When the rock-salt potassium fluoride(110) surface (11.3 Å film) is calculated with PBE+D3(BJ), the ionization energy is 5.60 eV. Measurements on KF (Fm-3m) find an ionisation energy of 10.44 eV (photoelectric threshold).
We ran vdW-DF-cx on the (11-20) facet of indium aluminum oxide InAlO₃ (R3c, #161) (5.2 Å film) and found that its ionization energy is 6.48 eV.
When the caesium peroxide(010) surface (Immm, #71) (6.4 Å film) is calculated with PBEsol, the ionization energy is 2.37 eV.
When the (11-20) facet of indium aluminum nitride InAlN₂ (P3m1, #156) (6.7 Å film) is calculated with HSE06@PBE, the ionization energy is 6.17 eV.
When a sheet of InSe is calculated with PBE+D3, the ionization energy is 5.94 eV.
We ran PBE0@PBE on the lanthanum yttriate(11-20) surface (P3m1, #156) (7.6 Å film) and found that its ionization energy is 5.75 eV.
When the (11-20) surface of AlBAsSb (R3m) (3.9 Å film) is calculated with PBE, the ionization energy is 5.28 eV.
We ran PBE0@PBE on the Ga₃PAsSb(010) surface (Cm, #8) (8.2 Å film) and found that its ionization energy is 5.64 eV.
When an atomically thin sheet of aluminum gallium selenide Al₃GaSe₄ is calculated with AM05 (remark: doubtful), the ionization energy is 5.52 eV.
When a (11-20) thin film of indium gallium aluminum arsenide InGaAlAs₃ (about 8 Å thick (on the ordered crystal's own axes)) is calculated with HSE06@PBE, the ionization energy is 5.46 eV.
We ran r2SCAN on an atomically thin sheet of SrBiS₂F and found that its ionization energy is 5.32 eV.
We ran PBE+D3 on an atomically thin sheet of Sb₄SSe₂Te₃ (Cm, #8) (2 layers) (remark: doubtful) and found that its ionization energy is 4.85 eV.
We ran HSE06@PBE on an atomically thin sheet of Si₃GeC₂O₄ (C2, #5) (2 layers) (remark: doubtful) and found that its ionization energy is 6.89 eV.
We ran PBEsol on the (001) facet of strontianite (strontium carbonate) (Pnma, #62) (12.6 Å film) and found that its ionization energy is 4.49 eV.
We ran PBE+D3(BJ) on an atomically thin sheet of InAl₂Se₂S (remark: doubtful) and found that its ionization energy is 5.72 eV.
We ran PBEsol on a sheet of Sb4AsTe4Br (remark: doubtful) and found that its ionization energy is 5.27 eV.
When the (100) surface of TlGaSe2 (I4/mcm) (11.7 Å film) is calculated with PBEsol, the ionization energy is 5.35 eV.
We ran PBE on the rock-salt scandium(III) nitride(001) surface (Fm-3m, #225) (4.5 Å film) and found that its ionization energy is 3.35 eV.
We ran PBEsol on the Ga₃AlP₂As₂(010) surface (Cm, #8) (7.9 Å film) and found that its ionization energy is 5.26 eV.
We ran HSE06@PBE on the (010) facet of magnesium cadmium mercury telluride MgCdHgTe₃ (Imm2, #44) (9.2 Å film) and found that its ionization energy is 5.73 eV.
When the Ga₂Al₃P₂As₃(100) surface (Imm2, #44) (7.9 Å film) is calculated with HSEsol, the ionization energy is 5.79 eV.
When the beta-copper monoiodide(10-10) surface (P6₃mc, #186) (7.3 Å film) is calculated with PBEsol, the ionization energy is 4.65 eV. Measurements on CuI (F-43m) find an ionisation energy of 6 eV (photoemission threshold).
When the (010) facet of bismuth indium sulfide BiInS₃ (P2₁/m, #11) (7.7 Å film) is calculated with PBEsol, the ionization energy is 5.66 eV.
We ran HSE06@PBE on an atomically thin sheet of rhombohedral moly disulfide (3 layers) (remark: doubtful) and found that its ionization energy is 5.55 eV. When MoS2 (2H monolayer, P63/mmc) is measured, the ionisation energy is 6.02 eV (monolayer, UPS).
When the (11-20) facet of scandium aluminum phosphide ScAlP₂ (P3m1, #156) (8.0 Å film) is calculated with PBE, the ionization energy is 5.16 eV.
When the zirconium(IV) oxide(100) surface (P4₂/nmc, #137) (7.1 Å film) is calculated with LDA, the ionization energy is 6.10 eV.
When an atomically thin sheet of γ-gallium monoselenide (R3m, #160) (1 layer) is calculated with PBE+D3(BJ), the ionization energy is 5.86 eV. In experiments on GaSe (phase not stated), the ionisation energy is 5.4 eV.
When the CuPt-ordered In₂PAs(11-20) surface (6.3 Å film) is calculated with HSE06, the ionization energy is 5.43 eV.
When the 3C-carborundum(110) surface (F-43m, #216) (9.2 Å film, hydrogen-capped) is calculated with r2SCAN, the ionization energy is 5.27 eV.
We ran HSE06 on the (11-20) facet of cadmium mercury telluride CdHgTe₂ (P3m1, #156) (11.7 Å film) and found that its ionization energy is 5.65 eV.
When an atomically thin sheet of P-aurous bromide (2 layers) is calculated with vdW-DF-cx, the ionization energy is 5.38 eV.
When the (100) facet of barium magnesium silicide BaMgSi (P4/nmm, #129) (4.6 Å film) is calculated with rev-vdW-DF2, the ionization energy is 2.26 eV.